crystal & symmetry & theory & vL (polycrystal) [km/s] & shear sound speed (polycrystalline) [km/s] & Debye temperature from elastic constants [K] & experimental value \\
\hline
Ba & Im-3m & PET-OMAD-S (machine-learned potential) & 1.867 & 1.151 & 97.64 & longitudinal speed of sound = 2.16 km/s, transverse speed of sound = 1160 m/s (295 K), Debye temperature = 110 K (low temperature) \\